Crystal  Symmetry  System  measured  Theory  Remark  Result
Ni₂SiZn₃  Fd3̄m  pressure: 9 GPa  -  MACE-MPA-0 (machine-learned potential)  -  volume 12.1 Å³ per atom
In2AlSb2As  P3m1  +2.4% biaxial strain in the (0001) plane, other dimensions held  -  DFT (PBEsol)  -  energy relative to the unstrained cell 11.44 meV/atom; mean in-plane stress, positive in tension 2.633 GPa
NiSi2  Fm-3m  +3% biaxial strain in the (110) plane  -  revTPSS  -  calculated band gap 0.00 eV
AsBiSe₂Te  R3m  keeping the BiSbSe₂Te lattice  -  GW (G0W0 from PBEsol)  -  calculated smallest direct gap 0.690 eV
S₈SnTi₂W  C2/m  under uniaxial strain of +1% in the [001] direction  -  DFT (PBE)  -  longest distance from Ti to its first shell of neighbours 2.455 Å; mean transverse strain -0.193 %
CaHf₂O₆Sr  I4̄2m  -  -  DFT (PBE)  -  volume 13.6 Å³ per atom
InSe  F-43m  -  -  r2SCAN meta-GGA  doubtful: it includes the strain energy of another functional's geometry  energy relative to the P63/mmc structure 332.0 meV/atom
Al₄SSe₃  P3m1  keeping the Ga₄Se₃S lattice  -  rSCAN  -  calculated band gap 1.26 eV
AlGaN2  P3m1  -0.5% uniaxial strain along [1-100]  -  DFT (PBE)  -  electron effective mass 0.23 electron masses
CrGe2S3  Immm  +2.4% uniaxial strain along [001]  -  DFT (PBEsol)  -  volume 17.9 Å³ per atom
AlZr₃  Pm3̄n  -  AlZr3 (Pm-3m): volume 21.18 Å³/atom (diffraction)  WC  -  volume 20.5 Å³ per atom
Mo₃ReS₈  Imm2  -  -  vdW-DF2  doubtful: it includes the strain energy of another functional's geometry  formation energy -0.74 eV per atom
Al₂In₂N₆ScY  P3m1  -  -  DFT (PBEsol)  -  hole mass (harmonic mean over directions) 0.690 m_e
BaO₆SrTi₂  R3m  (0001) biaxial strain, ε = -1%  -  DFT (PBEsol)  -  electron effective mass 0.68 electron masses
RuNiSnSi  Pmn21  -  -  DFT-LDA  -  density of states within about 0.2 eV of the Fermi level 0.448 states/eV per atom
AlAs₃BGa  Cm  -  -  rev-vdW-DF2  -  formation energy -0.04 eV per atom